r²SCAN run on zinc-blende indium phosphide (space group F-43m, #216) finished: shear modulus = 34 GPa, Young's modulus = 88 GPa [experiment: shear modulus 34.3 GPa (isotropic average of measured elastic constants), Young's modulus 89 GPa]
r²SCAN+rVV10, with independent particles run on Bi3Te2S (space group P-3m1) finished: film's extinction coefficient k at 193 nm = 1.31, film's refractive index n at 193 nm = 1.14
r²SCAN, from the Fermi surface run on cubic Sn2NiLi (space group Fm-3m, #225) finished: mean plasma frequency = 6.17 eV
Meep, on r²SCAN run on hexagonal SnCaLi (space group P-6m2, #187) finished: wire-grid extinction ratio at 193 nm = 6.5 dB, wire-grid transmittance at 193 nm = 23 %
r²SCAN run on tetragonal Cs3IO5 (space group P4/nmm, #129), (001) surface finished: surface energy = 0.32 J/m²
r²SCAN+rVV10 run on orthorhombic AlInN2 (space group Pna21, #33) finished: theoretical least direct gap = 2.04 eV [experiment: Al0.5In0.5N (alloy, wurtzite, P63mc): optical gap 2.56 eV (film, sputtered on sapphire, degenerate n-type 10^20-10^21 cm-3, Burstein-Moss shifted)]
r²SCAN run on Ra10(PO4)6S (space group P-3) finished: volume = 18.4 Å³ per atom
r²SCANh run on Ag2V2O7 (space group P-1) finished: formation energy = -1.61 eV per atom